First-principles data

Crystal	Space group	System	Functional	Remark	Result	measured
trinickel nitride (Ni₃N)	#182	+1% uniaxial strain along [1-100]	HSE06 hybrid DFT	-	density of states N(E) averaged over approximately EF ± 0.2 eV 0.327 states/eV per atom	-
cubic vanadium mononitride	-	-	r²SCAN-L	-	mean atomic volume 8.7 Å³ per atom	volume = 8.79 Å³/atom (diffraction)
Co₄PdCu	#174	-	TM	-	theoretical electronic band gap 0.00 eV	-
Au3Mg4	I4/mmm	-	WC	-	density of states N(E) averaged over approximately EF ± 0.2 eV 0.315 states/eV per atom	-
Na₈Mo₂N₄SO₃	#1	at 5 GPa	GGA-PBEsol	-	conduction-band effective mass 0.99 m_0	-
BaLaPd₂P₂	#164	-2.4% biaxial strain in the (0001) plane	r2SCAN meta-GGA	-	mean atomic volume 22.1 Å³ per atom	-
Cd5S4Se	R3m	-1% biaxial strain in the (0001) plane	r2SCAN meta-GGA	-	hole conductivity effective mass (directional harmonic mean) 0.402 m_0; strain energy per atom 1.858 meV atom⁻¹; average in-plane stress (σxx + σyy)/2 (tensile > 0) -0.982 GPa	-
HfTiV₂Ge₂	#63	-	DFT-LDA	doubtful: it includes the strain energy of another functional's geometry	energy relative to the I4mm ordering 1.763 meV atom⁻¹	-
SrCaSnPbTe₄	#10	+1% uniaxial strain along [010]	HSE06 hybrid DFT	-	maximum first-shell bond length around lead 3.295 Å; average transverse strain -0.285 %	-
Mo₂Ti₂S₃Te₅	#156	-	r2SCAN meta-GGA	-	theoretical electronic band gap 0.00 eV	-
Al6Se5S	P3m1	-	PBEsol+D3	-	theoretical electronic band gap 1.25 eV	-
Sc₄PSeS₂	#10	+2% biaxial strain in the (100) plane	r2SCAN meta-GGA	-	mean atomic volume 19.2 Å³ per atom	-
FeCoPd₆	#123	at 10 GPa	GGA-PBEsol	-	net magnetization 0.89 μB/atom	-
Pb2AlTaO6	P4/mmm	P4/mmm order with 33% unlike pairs	HSE06 hybrid DFT	-	density 9.788 g/cm3; ⟨dNN⟩ 2.085 Å	-
Cu3Co4Ni5	Pmm2	-	DFT-LDA	-	density of states N(E) averaged over approximately EF ± 0.4 eV 1.380 states/eV per atom; spin polarisation of the electronic states near the Fermi level -57.66 %; largest local magnetic moment (spin contribution) 1.636 Bohr magnetons	-
pyrochlore gadolinium stannate	-	+3.6% shear strain between [110] and [001]	GGA-PBEsol	-	⟨dNN⟩ 2.110 Å; smallest first-neighbour distance of oxygen 2.040 Å; maximum first-shell bond length around oxygen 2.284 Å	-
InAl₄AsSb₄	#44	-	optPBE-vdW	doubtful: it includes the strain energy of another functional's geometry	heat of formation -0.24 eV/atom	-
ReCl4	Cmmm	-	BEEF-vdW	-	largest local magnetic moment (spin contribution) 2.053 Bohr magnetons	-
SrPdBr₆	#166	-	HSE06 hybrid DFT	doubtful: it relaxed to a cell whose proportions differ from the given one's by over 8%	heat of formation -1.07 eV/atom	-
LiFeN	#31	-	SevenNet-0 (machine-learned potential)	-	incompressibility 111 GPa	-
CaP₂O₄	#139	-	r2SCAN meta-GGA	-	mean atomic volume 11.9 Å³ per atom	-
AlB2P2Sb	P3m1	-	MS2	-	conduction-band effective mass 0.36 m_0	-
BaSrCu₂Si₂	#187	-	r2SCAN meta-GGA	-	heat of formation -0.34 eV/atom	-
Pt₂In	#139	at 15 GPa	RPA@r²SCAN	-	relative enthalpy ΔH vs. the P63/mmc polymorph 58.73 meV atom⁻¹	-
Ga₃Al₂PSb₄	#160	-3.6% uniaxial strain along [11-20], other dimensions held	r2SCAN meta-GGA	-	density of states N(E) averaged over approximately EF ± 0.2 eV 0.017 states/eV per atom; strain energy per atom 12.62 meV atom⁻¹; longitudinal stress in uniaxial tension (+) or compression (−) -4.206 GPa	-
Cd₂HfTiO₆	#146	+3% uniaxial strain along [0001]	r2SCAN meta-GGA	-	theoretical smallest direct gap 3.535 eV	-
HfZr2PdNi3Sb4	Pm	-	PET-OMat-S (machine-learned potential)	-	mean atomic volume 19.5 Å³ per atom	-
Bi₃SbTe₆	#166	R-3m order with 0% unlike pairs	MS-B86bl	doubtful: it includes the strain energy of another functional's geometry	heat of formation -0.19 eV/atom	-
MgCdSn₄O₆	#6	+2% biaxial strain in the (001) plane	rev-vdW-DF2	-	mean atomic volume 18.4 Å³ per atom	-
V₃FeAl₂C₂	#156	+2% biaxial strain in the (0001) plane, other dimensions held	SOGGA	-	theoretical electronic band gap 0.00 eV	-
Mg₂SeS	#115	-3% uniaxial strain along [100]	GLLB-SC	-	conduction-band effective mass 0.29 m_0	-
B₄PAsSb₂	#38	-	r²SCAN0	-	theoretical electronic band gap 2.01 eV	-